Calculated properties

mBEEF run on Hf₅S₆Te₄ [P3m1, no. 156], biaxially strained by +0.75% in the (0001) plane (remark: doubtful: the gap is so narrow that the bands may be crossed or inverted) finished: calculated minimum direct band gap = 0.393 eV
r²SCAN run on Ag₂MgSiO₄ [I4̄, no. 82], 4 GPa finished: volume per atom = 12.5 A^3/atom
r²SCAN run on Fe₂Te₃O₁₂ [P2₁/c, no. 14] (remark: not the ground state) finished: Te-site bond length averaged over the 4 nearest neighbours = 1.820 angstrom
r²SCAN run on Mn₃Pt₅ [P2/m, no. 10], biaxially strained by -0.5% in the (001) plane finished: calculated bandgap energy = 0.00 eV
r²SCAN run on Ni₃CuSn₃ [Cm, no. 8] finished: volume per atom = 16.3 A^3/atom
rMS-RPBEl run on HfTiRh₆ [P4/mmm, no. 123], biaxially strained by +2.4% in the (001) plane finished: DOS within ~0.2 eV of EF = 0.890 states/eV per atom
PET-MAD-S 1.6 (machine-learned potential) run on Cu₂SnTe₃ [Cmc2₁, no. 36] finished: modulus of rigidity (Hill average) = 18.61 GPa, Hill-averaged Young's modulus = 49.57 GPa, Poisson's ratio (Voigt–Reuss–Hill average) = 0.332, longitudinal sound speed in the polycrystalline material = 3.501 km s⁻¹, vt (polycrystal) = 1.756 km s⁻¹, Debye temperature from elastic constants = 191.2 K
MS1 run on CaLa₂O₄ [Fd3̄m, no. 227] finished: effective mass of electrons = 0.90 mₑ
rVV10 run on InB2N3 [P63/m] finished: volume per atom = 11.5 A^3/atom
SG4 run on Mg₃Pt₄Al [I4/mmm, no. 139] finished: volume per atom = 15.0 A^3/atom
r²SCAN run on Fe₄Co₅ [I4/mmm, no. 139] finished: a = 8.499 angstrom, c lattice constant = 2.829 angstrom, crystallographic density Dx = 8.419 g/cc, mean NN distance = 2.443 angstrom
HSE06 run on MgPd₂Zn [Fm3̄m, no. 225] finished: volume per atom = 14.9 A^3/atom
r²SCAN run on Li₃Sn [Fm3̄m, no. 225] finished: volume per atom = 17.9 A^3/atom
GLLB-SC run on ZnSb₂O₆ (zinc antimonate) [C2/m, no. 12] finished: calculated minimum direct band gap = 2.945 eV [expt.: ZnSb2O6 (P42/mnm): optical gap = 3.38 eV (the weak onset of a forbidden direct transition, at an unstated temperature, from a Tauc plot, on a single crystal)]
BLYP run on SiC (carborundum) [P4̄m2, no. 115] finished: DOS within ~0.2 eV of EF = 0.265 states/eV per atom
EAM (force field) run on Ti₆TaAl₅ [Cmmm, no. 65] finished: volume per atom = 18.1 A^3/atom
r²SCAN run on Ga₃Al₂N₄Sb [Cm, no. 8] finished: DOS within ~0.2 eV of EF = 0.160 states/eV per atom
r2SCAN+rVV10 run on GaIn₃N₂Sb₂ [Pm, no. 6] finished: volume per atom = 20.9 A^3/atom
PBEsol run on Cd₂SnSTeSe [Cmcm, no. 63] finished: enthalpy of formation = -0.39 eV atom⁻¹
N12-SX run on Al₂Si₂P₃Br₃, two-dimensional structure (remark: doubtful) finished: VBM depth below vacuum = 6.57 eV
EAM (force field) run on Ta₄Ni₃ [P6/mmm, no. 191] (remark: without LO-TO splitting) finished: ω_max(Γ) = 337 cm-1
MACE-MPA-0 (machine-learned potential) run on IrCo₄Pt₂ [R3m, no. 160] (remark: without LO-TO splitting) finished: ω_max(Γ) = 254 cm-1
MACE-MPA-0 (machine-learned potential) run on Hf₂TaNbCr₈ [P4̄m2, no. 115] finished: enthalpy of formation = -0.11 eV atom⁻¹
PET-MAD-S 1.6 (machine-learned potential) run on Ga₂B₂N₃As [R3m, no. 160] (remark: doubtful: it includes the strain energy of another functional's geometry) finished: enthalpy of formation = -0.46 eV atom⁻¹